r2SCAN gives the (112) D8m pentavanadium trisilicide surface a surface energy γ of 2.59 J m-2. HSE06 gives ScNaCl₄ (space group Pbcn, orthorhombic) a calculated minimum direct band gap of 5.41 eV. Boltzmann equation in r2SCAN, with H's mass set to 19 gives PbFCl-type barium hydride chloride (temperature: 300, mass of: H, mass: 19.0) a κl,avg (300 K, BTE, r2SCAN, mass of one element modified) of 2.68 W/(m K), a maximum directional κL at 300 K from the r2SCAN phonon Boltzmann transport equation with one element's mass modified of 3.04 W/(m K), a minimum over directions of the lattice thermal conductivity κl at 300 K from r2SCAN Boltzmann transport with mass substitution on one element of 1.97 W/(m K), a r2SCAN-BTE phonon thermal conductivity anisotropy factor (highest/lowest direction) at 300 K after changing the atomic mass of one element of 1.54, an orientationally averaged lattice thermal conductivity κl at 300 K with monoisotopic elements and mass substitution on one species (Peierls–Boltzmann equation, r2SCAN) of 2.70 W/(m K) and an average phonon linewidth-to-frequency ratio at 300 K from the r2SCAN Boltzmann transport equation with the mass of one element modified of 1.90 %. r2SCAN predicts that the (01-12) surface of Zn2In2O5 (space group R3m) (remark: may be polar) has a surface energy γ of 1.02 J m-2. Boltzmann equation in the hybrid HSE06 predicts that Ca₃SbBO₃ (space group P6₃/mmc, hexagonal) (temperature: 300) has a direction-averaged lattice thermal conductivity κ_lat at 300 K from the HSE06 phonon BTE of 2.23 W/(m K), a lattice thermal conductivity along the least conductive direction at 300 K (BTE, HSE06) of 2.11 W/(m K), a ratio of largest to smallest principal lattice thermal conductivity at 300 K from the phonon Boltzmann equation at the HSE06 level of 1.17, an average phonon broadening relative to mode frequency at 300 K from the BTE with the HSE06 hybrid functional of 5.83 % and a relative coherence contribution to the lattice thermal conductivity at 300 K (BTE, HSE06) of 12.90 %. r2SCAN predicts that SnBeCu₂S₄ (space group I-42m, tetragonal) has a calculated VBM–CBM gap of 0.34 eV. r2SCAN gives CeSc2S4 (space group Cmcm) a shear modulus G of 45 GPa and an E of 115 GPa. r2SCAN+rVV10 gives BeCsBr₃ (space group R3m, rhombohedral) a density of 3.85 g/cm3, a formation energy with respect to competing phases of 37 meV atom⁻¹ and a cohesive energy of 3.35 eV/atom. Eliashberg theory (on r2SCAN's linear response, with PBEsol's spin-orbit correction) gives Nb₃Ta₅ (space group P4/mmm, tetragonal) a Sommerfeld coefficient γ (r2SCAN, SOC-corrected where applicable) of 53.27 mJ/(mol K²), an anisotropic Eliashberg Tc with the r2SCAN functional (incl. SOC correction, if any) of 11.3 K, a λep of 1.15, a Tc from the isotropic Eliashberg equations using r2SCAN with any SOC correction applied of 11.1 K, a relative spread of the superconducting gap over the Fermi surface (r2SCAN, with any SOC correction) of 21 % and a clean-limit λL (r2SCAN, SOC-corrected where applicable) of 37 nm. Boltzmann equation in the hybrid HSE06 predicts that CuGeAsTe (space group R3m, rhombohedral) (temperature: 300) (remark: without scattering by electrons; metallic, and in good metals electrons carry most of the heat; the lattice part leaves out scattering by electrons, so may be too high) has a direction-averaged lattice thermal conductivity κ_lat at 300 K from the HSE06 phonon BTE of 12.12 W/(m K), a lattice thermal conductivity along the least conductive direction at 300 K (BTE, HSE06) of 10.61 W/(m K) and a ratio of largest to smallest principal lattice thermal conductivity at 300 K from the phonon Boltzmann equation at the HSE06 level of 1.21. r2SCAN gives NbScGe (space group P4/nmm, tetragonal) a shear modulus G of 44 GPa and an E of 117 GPa. HSE06 predicts that Sc2SnTe4 (space group C2/m) has a calculated minimum direct band gap of 1.02 eV, a calculated SOC-corrected band gap of 0.28 eV, a density of 5.28 g/cm3 and a formation energy with respect to competing phases of 30 meV atom⁻¹. r2SCAN gives ordered Mg₀.₂₅Cd₀.₂₅Zn₀.₅O (space group I-42m, tetragonal) a density of 5.39 g/cm3, a formation energy with respect to competing phases of 72 meV atom⁻¹ and a cohesive energy of 3.94 eV/atom. r2SCAN+rVV10 predicts that the (001) surface of CaY2Se2S2 (space group Pnma) has an ionization potential (IP) of 6.07 eV. Boltzmann equation in r2SCAN predicts that GaY₃O₆ (space group Cmc2₁, orthorhombic) has a fractional contribution of intermode tunnelling to κph at T = 300 K from the phonon Boltzmann equation in r2SCAN of 7.71 %, a max/min LTC anisotropy at 300 K (DFT-r2SCAN + BTE) of 1.66, a smallest principal value of the lattice thermal conductivity tensor at 300 K from the Boltzmann transport equation with r²SCAN of 4.38 W/(m K), a mean phonon Γ/ω at 300 K (r2SCAN BTE) of 1.80 % and an average lattice thermal conductivity at 300 K from the Boltzmann transport equation with r2SCAN of 5.75 W/(m K). vdW-DF-cx gives BiThSb (space group P4/nmm, tetragonal) a volume per atom of 29.9 Å^3/atom. HSE06 predicts that ordered LiGa₀.₅Al₀.₅S₂ (space group I-4, tetragonal) (window: 150 450) has a HSE06 phonon frequency ω of the strongest Raman-active mode with 150 < ω < 450 cm⁻¹ of 284 1/cm, a Raman scattering efficiency of the strongest peak in the 150–450 cm⁻¹ range (HSE06) of 260.1 10⁻⁹ per cm and steradian, a HSE06 differential Raman cross section per unit volume summed over all non-LO lines between 150 and 450 cm⁻¹ of 445.2 10⁻⁹ per cm and steradian, a fraction of the full spectrum's integrated Raman intensity due to the strongest line from 150 to 450 cm⁻¹, calculated with HSE06 of 54 % and a highest zone-centre vibrational wavenumber from HSE06, excluding the LO shift of 440 1/cm. PBEsol gives Ti3GeC2 (space group P63/mmc) a lowest principal resistivity ρ_min at 300 K (phonon scattering only) of 13.92 uOhm cm, a resistivity anisotropy ρ_max/ρ_min of 1.39, a phonon contribution to the electrical resistivity at 77 K (Ziman formula) of 1.50 uOhm cm, a temperature coefficient of resistivity (TCR) due to electron-phonon scattering at 300 K of 0.436 % per K, a Drude relaxation time at 300 K of 19.0 fs and a plasma frequency (PBEsol) of 4.10 eV. r2SCAN+rVV10 predicts that A-type dipraseodymium trioxide has a volume per atom of 15.8 Å^3/atom. In the lab, Pr2O3 (P321) shows a volume of 15.40 Å³/atom (diffraction). r2SCAN+DMFT at 600 K with a fixed double counting predicts that ZnFe₃ (space group Cmmm, orthorhombic) has a sensitivity of the electrical resistivity to a factor-of-ten decrease in the assumed scattering rate of 7 %, a paramagnetic PF (DMFT, 600 K) of 0.0 μW/(cm K²) and an electronic contribution to the thermal conductivity of the paramagnetic phase at 600 K (DMFT) of 13.8 W/(m K). r2SCAN predicts that the (100) surface of Pd2Si (space group I4/mmm) has a surface energy γ of 1.29 J m-2. G₀W₀@r2SCAN gives MoRh2 (space group Pnma) a hot-electron lifetime at 2 eV (G0W0) of 7.0 fs, a mean free path for inelastic scattering of 2 eV electrons at the G0W0 level of 1.66 nm, a mean free path for inelastic scattering of 5 eV electrons at the G0W0 level of 1.6 nm, a τh at 2 eV (G₀W₀) of 7.6 fs and a hot-hole inelastic mean free path λh at 2 eV from one-shot GW of 1.4 nm. r2SCAN gives Ca4CrN4 (space group Pnma) a shear modulus G of 39 GPa and an E of 99 GPa. r2SCAN+rVV10 predicts that SbTe₂Se₆ (space group C2/m, monoclinic) has a density of 5.74 g/cm3, a formation energy with respect to competing phases of 35 meV atom⁻¹, a cohesive energy of 2.72 eV/atom and an electronic density of states at the Fermi level N(EF) of 0.29 per eV per atom. r2SCAN predicts that PdCuSbS₃ (space group P2₁2₁2₁, orthorhombic) has a κL along a at 300 K (BTE, r2SCAN) of 2.65 W/(m K), a phonon thermal conductivity along b at 300 K from r²SCAN Boltzmann transport calculations of 4.32 W/(m K), a κL along c at 300 K (r2SCAN-BTE) of 2.63 W/(m K), a mean free path above which phonons carry half of the heat at 300 K (Boltzmann transport, r²SCAN) of 65.7 nm, an isotope-pure κph at T = 300 K, averaged over directions (BTE, r2SCAN) of 3.24 W/(m K) and a relative weight of four-phonon processes in the scattering of heat-conducting phonons at 300 K (r2SCAN Boltzmann transport) of 7.8 %. r2SCAN predicts that TaBa₂TlO₆ (space group Fm-3m, cubic) has a volume per atom of 15.0 Å^3/atom. r2SCAN+rVV10 predicts that trigonal iron thiogallate has a density of 3.85 g/cm3 and a formation energy with respect to competing phases of 27 meV atom⁻¹. r2SCAN, of the electrons alone, at long wavelengths predicts that BiSbTe₃ (space group R3m, rhombohedral) has an optical anisotropy Δn of 1.236 and an index of refraction of 5.427. PBEsol gives the (011) BiAgPd₃ surface (space group P2₁/m, monoclinic) a work function of 4.34 eV. r2SCAN+rVV10 gives V₂Zn₃Pb₃TeO₁₄ (space group P321, trigonal) a density of 6.42 g/cm3, a formation energy with respect to competing phases of -8 meV atom⁻¹ and a cohesive energy of 4.76 eV/atom. When V2Zn3Pb3TeO14 (P321) is measured, the density is 6.343 g/cm³ (trigonal, X-ray density). DD-RSH-CAM with spin-orbit coupling gives indium orthoniobate (InNbO₄) (space group C2/m, monoclinic) a calculated VBM–CBM gap of 6.49 eV. r2SCAN gives LiY2Al2O5S2 (space group Immm) a formation energy from the elements of -2.85 eV/atom.